{"formula": "orthorhombic Cu2 Se4 Sn1 Tl2", "sg": "No. 42", "case": "Tl_Sn^{0}, 36-atom simulation cell, with respect to the elemental phases", "xc": "MACE-MPA-0 (machine-learned potential)", "energy of formation [eV]": 0.6}
{"formula": "As1 Ca1 Cl1 Zn1", "case": "sheet", "xc": "PBEsol", "ionization potential [eV]": 4.9}
{"formula": "MgTe", "sg": "P42/mnm", "case": "(100) surface, 7.8 Å film", "xc": "PET-OMat-S+D3(BJ) (machine-learned potential)", "surface energy σ [J/m2]": 0.2}
{"formula": "monoclinic In1 P1 S1", "sg": "No. 11", "xc": "PBEsol", "N(E) within ~0.4 eV of EF [states/eV per atom]": 0.132}
{"formula": "DyAlO3", "sg": "Pnma", "xc": "PBEsol+SOC", "highest spin moment of any atom [Bohr magnetons]": 4.752, "highest atom-resolved orbital moment mL in absolute value [Bohr magnetons]": 2.367, "lab value": "ordered moment = 9.2 μB (orthorhombic perovskite, for Dy)"}
{"formula": "hcp Ba (10-10) surface", "case": "thickness t = 11.3 Å", "xc": "r²SCAN", "theoretical bandgap energy [eV]": 0.0, "lab value": "bulk Ba (Im-3m): band gap = 0 eV (a metal, no gap)"}
{"formula": "orthorhombic Fe2 Mn1 Ni3 (110) surface", "sg": "No. 38", "case": "thickness t = 7.4 Å", "xc": "r²SCAN", "E_vac − EF [eV]": 4.1}
{"formula": "Ba2Au4ZnGa3", "sg": "C222", "case": "Al substituting for Ga (4-fold site), 1 in 9", "xc": "PBEsol", "substitution energy E_sub [eV]": 0.0}
{"formula": "hexagonal As1 Pd1 Sr1 (11-20) surface", "sg": "No. 194", "case": "thickness t = 8.5 Å", "xc": "HSE06", "remark": "doubtful: it includes the strain energy of another functional's geometry", "surface energy σ [J/m2]": 1.0}
{"formula": "tetragonal Ba3 O5 Si1", "sg": "No. 140", "xc": "evGW@r2SCAN", "theoretical largest energy gap near the Fermi level [eV]": 5.526, "theoretical E_gap (HOMO-LUMO) [eV]": 5.526}
{"formula": "Mg4Sn3", "sg": "Immm", "case": "neutral Sn interstitial, 35-atom cell", "xc": "PBEsol", "N(E) within ~0.4 eV of EF [states/eV per atom]": 0.379}
{"formula": "3R-CaGe2 (11-20) surface", "case": "thickness t = 3.9 Å", "xc": "PBEsol", "surface energy σ [J/m2]": 0.9}
{"formula": "Sr2Pd3AsP2", "sg": "Immm", "case": "neutral Pd vacancy (site 2 of 4), 32-atom cell", "xc": "rev-vdW-DF2", "N(E) within ~0.4 eV of EF [states/eV per atom]": 0.361}
{"formula": "BaMgGe", "sg": "P4/nmm", "xc": "LDA", "N(E) within ~0.4 eV of EF [states/eV per atom]": 0.191}
{"formula": "AgCu2AsSe4", "sg": "Fmm2", "xc": "HSE06", "V/N [Å³ per atom]": 23}
{"formula": "trigonal Pd2 Si1", "sg": "No. 157", "case": "As_Pd (4-fold site), 1 of 18 replaced", "xc": "TM", "remark": "doubtful: it relaxed to a cell whose proportions differ from the given one's by over 8%", "substitution energy E_sub [eV]": 3.0}
{"formula": "TiNi2Al", "sg": "P63/mmc", "case": "Tl substituting for Al, 1 in 8", "xc": "r2SCAN+SOC", "N(E) within ~0.4 eV of EF [states/eV per atom]": 0.637}
{"formula": "CsClF2", "sg": "Pnnm", "case": "neutral F vacancy, 32-atom cell, from the pure elements", "xc": "SOGGA", "remark": "doubtful: it includes the strain energy of another functional's geometry", "energy of formation [eV]": 2.5}
{"formula": "trigonal Ni1 O8 Re2", "sg": "No. 164", "xc": "HISS", "theoretical bandgap energy [eV]": 5.7}
{"formula": "orthorhombic As2 S1 Ti5 (010) surface", "sg": "No. 55", "case": "thickness t = 15.1 Å", "xc": "rMS-RPBEl", "E_vac − EF [eV]": 3.5}
{"formula": "RhMn3Te8", "case": "sheet", "xc": "PBEsol", "E_vac − EF [eV]": 4.7}
{"formula": "orthorhombic Cr1 La1 Se3 (010) surface", "sg": "No. 62", "case": "thickness t = 3.9 Å", "xc": "r²SCAN", "highest spin moment of any atom [Bohr magnetons]": 3.024}
{"formula": "monoclinic ordered Mg0.4Cd0.4Zn0.2S (010) surface", "sg": "No. 8", "case": "thickness t = 4.0 Å", "xc": "HSE06", "theoretical minimum direct energy gap [eV]": 3.826}
{"formula": "Zr5Ru", "sg": "P4/mmm", "case": "neutral Zr vacancy (site 1 of 3), 24-atom cell", "xc": "HSEsol", "remark": "doubtful: the average over energy may be far from the value at the Fermi level itself, and can even change the other way", "N(E) within ~0.4 eV of EF [states/eV per atom]": 0.886}
{"formula": "tetragonal Bi1 La2 Pd2", "sg": "No. 127", "case": "Vac_Pd^{0}, periodic cell with 30 atoms", "xc": "TASK", "N(E) within ~0.4 eV of EF [states/eV per atom]": 0.513}
{"formula": "monoclinic ordered ZnS0.125Se0.875", "sg": "No. 8", "case": "Vac_Se^{0} (site 3 of 5), 32-atom simulation cell, with respect to the elemental phases", "xc": "LDA", "remark": "doubtful: it includes the strain energy of another functional's geometry", "energy of formation [eV]": 4.0}
{"formula": "monoclinic F1 In1 O3 Se1 (010) surface", "sg": "No. 11", "case": "thickness t = 10.2 Å", "xc": "HSE06", "ionization potential [eV]": 7.9}
{"formula": "rhombohedral Ir1 S6 Sr4", "sg": "No. 167", "xc": "PBEsol", "V/N [Å³ per atom]": 23}
{"formula": "cubic Ca1 La1 Mg2", "sg": "No. 225", "case": "Vac_Ca^{0}, 32-atom simulation cell, with respect to the elemental phases", "xc": "PET-OMat-S (machine-learned potential)", "energy of formation [eV]": 1.7}
{"formula": "Sn5Ge7", "sg": "Cm", "xc": "r²SCAN", "N(E) within ~0.4 eV of EF [states/eV per atom]": 0.063}
{"formula": "cubic Ni3 Sb1", "sg": "No. 221", "xc": "HSE03", "N(E) within ~0.2 eV of EF [states/eV per atom]": 0.615, "average Fermi velocity [10⁵ m/s]": 4.716}
{"formula": "trigonal Cl6 Ir1 Mg1 Rb1", "sg": "No. 149", "xc": "SevenNet-l3i5 (machine-learned potential)", "V/N [Å³ per atom]": 29}